MACE-MPA-0 (machine-learned potential) run on Na2Li4MnCl8 [I4/mmm] finished: bulk elastic modulus = 25 GPa
GGA-PBE run on WMoSi₄ [Cmmm, No. 65] finished: bulk elastic modulus = 212 GPa
GGA-PBEsol run on Cs3BiSbBr9 [P3m1] finished: bulk elastic modulus = 12 GPa
Stillinger-Weber (force field) run on Cd₉ZnHg₂S₁₂ [Cm, No. 8] finished: bulk elastic modulus = 63 GPa
Stillinger-Weber (force field) run on ZnHg₃Te₄ [P4̄3m, No. 215] finished: bulk elastic modulus = 45 GPa
GFN1-xTB (tight binding) run on Ti₃NbN₄ [Cmmm, No. 65] finished: bulk elastic modulus = 241 GPa
PET-MAD-S 1.6 (machine-learned potential) run on Mg₄Si₃GeN₈ [P1, No. 1] finished: bulk elastic modulus = 168 GPa
MACE-MPA-0 (machine-learned potential) run on diamond cubic Si finished: bulk elastic modulus = 86 GPa [expt.: bulk modulus = 99 GPa (experimental reference value)]
MACE-MPA-0 (machine-learned potential) run on SnSi3CGe3 [Pm] finished: bulk elastic modulus = 65 GPa
PET-OMat-S (machine-learned potential) run on cubic GaP finished: bulk elastic modulus = 75 GPa [expt.: bulk modulus = 88 GPa (zincblende)]
PET-OMAD-S (machine-learned potential) run on InGaAsN [I212121] finished: bulk elastic modulus = 94 GPa
PET-OMat-S (machine-learned potential) run on PtNiGeSi [P4mm] finished: bulk elastic modulus = 149 GPa
PET-OMat-S (machine-learned potential) run on V₂RuIrO₈ [P2/m, No. 10] (remark: doubtful: it relaxed to a cell whose proportions differ from the given one's by over 8%) finished: bulk elastic modulus = 221 GPa
MACE-MPA-0 (machine-learned potential) run on Si₂CSn [I4̄2d, No. 122] finished: bulk elastic modulus = 88 GPa
GGA-PBEsol run on GaAlNP [P3m1] finished: bulk elastic modulus = 110 GPa
GGA-PBEsol run on Al₅PAs₃Sb [Cm, No. 8] finished: bulk elastic modulus = 70 GPa
PET-OMAD-S (machine-learned potential) run on AlInGa₂Sb₄ [P4̄2m, No. 111] finished: bulk elastic modulus = 48 GPa
GGA-PBE run on Mg₄TeSSe₂ [I4̄2m, No. 121] finished: bulk elastic modulus = 42 GPa
PET-OMAD-S (machine-learned potential) run on Ru₂GeSi [P2₁, No. 4] finished: bulk elastic modulus = 184 GPa
r²SCAN run on Lu₂AlGaO₆ [R3, No. 146] finished: bulk elastic modulus = 164 GPa
SevenNet-0 (machine-learned potential) run on TiZrCN [P4/mmm, No. 123] finished: bulk elastic modulus = 251 GPa
PET-MAD-S 1.6 (machine-learned potential) run on Pt₂Cd₃InZn₂ [I4mm, No. 107] finished: bulk elastic modulus = 101 GPa
SevenNet-l3i5 (machine-learned potential) run on InGaAl10As12 [Amm2] finished: bulk elastic modulus = 63 GPa
PET-OMAD-S+D3(BJ) (machine-learned potential) run on In4Ga4AsP7 [Pm] finished: bulk elastic modulus = 74 GPa
PET-OMat-S (machine-learned potential) run on CoNiGeSi [Pmn2₁, No. 31] finished: bulk elastic modulus = 161 GPa
SevenNet-l3i5 (machine-learned potential) run on CdZn₃SO₃ [Pm, No. 6] finished: bulk elastic modulus = 80 GPa
GGA-PBE run on SiGe5N8 [I-4] finished: bulk elastic modulus = 193 GPa
GGA-PBE run on antiferrodistortive SrTiO₃ finished: bulk elastic modulus = 168 GPa [expt.: SrTiO3 (cubic perovskite, Pm-3m): bulk modulus = 174.2 GPa (calculated from measured elastic constants)]
PET-OMat-S (machine-learned potential) run on Co₃Cu₂AgSn₂ [Pmm2, No. 25] finished: bulk elastic modulus = 116 GPa
PET-OMat-S (machine-learned potential) run on W₃Cr₂MoN₆ [R3, No. 146] finished: bulk elastic modulus = 350 GPa
PET-OMAD-S+D3(BJ) (machine-learned potential) run on Sn₂S₃Te [R3̄m, No. 166] finished: bulk elastic modulus = 42 GPa
LDA run on rh-In₂O₃ finished: bulk elastic modulus = 175 GPa [expt.: bulk modulus = 176 GPa (powder, room-temperature X-ray diffraction in a diamond anvil cell)]